Calculated properties

Within PBEsol, AlGaNSb (R3m, no. 160) is found to have a density of 5.583 g/cm3, a mean nearest-neighbour distance of 2.277 Å, a lattice parameter along the a axis of 3.131 Å, a lattice parameter c of 48.87 Å and a mean distance between the nitrogen site and the 4 closest atoms of 1.922 Å.
ordered WGe0.5Si1.5 (Amm2, no. 38) was studied in PBEsol, where its lattice parameter along the a axis equals 4.569 Å, its unit-cell parameter b equals 4.569 Å, its lattice parameter c equals 7.910 Å, its density equals 10.55 g/cm3 and its mean nearest-neighbour distance equals 2.609 Å.
A two-dimensional structure of Sc2Se2Te was studied in HSE03 (remark: doubtful), where its EA equals 4.70 eV.
AgAl4Cu (I422, no. 97) was studied in LDA, where its average volume per atom equals 15.5 Å^3/atom.
Ca2CoMnO6 (P4/mmm, no. 123) was studied in PET-OMat-S (machine-learned potential), where its average volume per atom equals 11.0 Å^3/atom.
trimanganese silicide (Pm-3m, no. 221) was studied in PET-OMat-S (machine-learned potential), where its K_0 equals 106 GPa.
Within PBE, Sr2HfRuO6 (P4/mmm) is found to have a DOS near E_F (about ±0.2 eV) of 0.242 states/eV per atom, a spin polarisation of the electronic states near the Fermi level of -60.43 % and a maximum site-projected spin moment of 1.380 μ_B.
Within PBEsol, CuO6Pb2W (I4/m, no. 87) is found to have a DOS near E_F (about ±0.2 eV) of 0.118 states/eV per atom, a spin polarisation of the electronic states near the Fermi level of 43.79 % and a maximum site-projected spin moment of 0.471 μ_B.
1T-HfSe2 (P-3m1) was studied in rev-vdW-DF2, where its lowest q = 0 optical phonon frequency ν_opt (minus sign if imaginary) equals 98.56 cm-1.
Within r²SCAN, D03 Ni3Sn is found to have a DOS near E_F (about ±0.2 eV) of 0.662 states/eV per atom and an average electron speed at the Fermi level of 4.956 10⁵ m/s.
B2GaSn (R-3m, no. 166) (at p = 7.5 GPa) was studied in r²SCAN, where its average volume per atom equals 12.7 Å^3/atom.
Within PBE, paraelectric LiNbO3 (R-3c) is found to have an average volume per atom of 10.9 Å^3/atom. In the lab, it shows a volume of 10.29 Å³/atom (diffraction).
Within PBEsol, ordered W0.5Mo0.5N (P-3m1, no. 164) is found to have an average volume per atom of 9.9 Å^3/atom.
Within PET-OMat-S+D3(BJ) (machine-learned potential), α-lead(II) oxide (biaxially strained by -1% in the (001) plane) is found to have a lowest q = 0 optical phonon frequency ν_opt (minus sign if imaginary) of 82.22 cm-1.
rutile TiO2 (P42/mnm) (+2% uniaxial strain along [001], other dimensions held) was studied in GFN1-xTB (tight binding), where its lowest q = 0 optical phonon frequency ν_opt (minus sign if imaginary) equals -204.8 cm-1.
Al3As2Sb (P3m1, no. 156) was studied in r²SCAN, where its average volume per atom equals 25.0 Å^3/atom.
Within r²SCAN+D3(BJ), BiBr9Cs3Sb (P3m1, no. 156) (under +3.38% shear between [11-20] and [1-100]) is found to have an E(ε) − E(0) of 0.974 meV atom⁻¹ and a shear stress component of 0.235 GPa.
Within PET-OMAD-S (machine-learned potential), B1 tantalum carbide (biaxially strained by -0.8% in the (001) plane) is found to have a lowest q = 0 optical phonon frequency ν_opt (minus sign if imaginary) of 549.5 cm-1.
Co2NiSi3V3 (P3m1, no. 156) (under uniaxial strain of +1.6% in the [1-100] direction) was studied in r²SCAN, where its calculated E_g equals 0.00 eV.
Ge6Si5Sn (Pm, no. 6) (under uniaxial strain of +0.8% in the [100] direction) was studied in r²SCAN, where its reciprocal of the direction-averaged inverse hole effective mass equals 0.140 m_0, its E(ε) − E(0) equals 0.614 meV atom⁻¹ and its σ_uniaxial (tensile > 0) equals 1.162 GPa.
Within LDA, aluminum niobate (Cmmm, no. 65) (under uniaxial strain of +3% in the [001] direction) is found to have a calculated E_g of 1.53 eV.
Within PET-OMat-S (machine-learned potential), Ca3Cd (Fm-3m, no. 225) is found to have an average volume per atom of 33.2 Å^3/atom.
Ba2ISb (P4/mmm, no. 123) (+2.4% biaxial strain in (001), no Poisson relaxation) was studied in r²SCAN, where its calculated E_g equals 0.00 eV.
IrPtTaW (Pmm2, no. 25) (at p = 12 GPa) was studied in SevenNet-0 (machine-learned potential), where its average volume per atom equals 15.3 Å^3/atom.